DFT results

According to HSE06, a GaIn4N5(100) slab in Imm2 (6.9 Å thick layer) has a calculated smallest direct gap of 1.568 eV. When Ga0.2In0.8N (alloy, P63mc) is measured, the band gap is 0.98 eV (film, 10 K, photoluminescence). According to r2SCAN, a neutral Sc-on-Pd antisite (site 3 of 5) in ScPd14Ag in P4/mmm (32-atom cell, from the pure elements) has a formation energy of -3.49 eV.